compound & space group & method & average volume per atom [Å^3/atom] & expt. \\
\hline
CLaY$_2$ & R-3m & PBE & 26.7 & - \\
RhSbSe & P2$_1$3 & HSEsol & 19.2 & - \\
Co$_2$KO$_3$ & Cc & r2SCAN+U+rVV10 & 13.9 & - \\
CaNi2P2 & I4/mmm & r2SCAN+rVV10 & 14.0 & - \\
hexagonal NiO$_3$Sr & P6$_3$/mmc & PBEsol & 11.7 & - \\
CdCu$_2$O$_2$ & I4$_1$/amd & r2SCAN & 12.9 & - \\
BGaLiO$_3$ & P-1 & HSE06 & 11.7 & - \\
CeNiSb & P6$_3$/mmc & r2SCAN & 23.0 & - \\
α-I$_2$Zr & - & r2SCAN+rVV10 & 32.2 & volume = 31.61 Å³/atom (diffraction) \\
SrAl2O4 & P6322 & r2SCAN+U & 14.0 & SrAl2O4 (P21): volume = 13.71 Å³/atom (diffraction) \\
Ba2CoTaO6 & P4/mbm & r2SCAN+U & 13.5 & - \\
Ni3CuN & Pm-3m & r2SCAN & 10.1 & - \\
Ca3AsN & Pm-3m & r2SCANh & 21.3 & Ca3AsN (Pnma): volume = 21.45 Å³/atom (diffraction) \\
RhS$_6$Sn$_2$Tl & P-31m & r2SCAN+rVV10 & 26.7 & - \\
half-Heusler MnPdSb & F-43m & r2SCAN & 20.6 & volume = 20.16 Å³/atom (diffraction) \\
CdFSbSr & P4/nmm & r2SCAN & 23.7 & - \\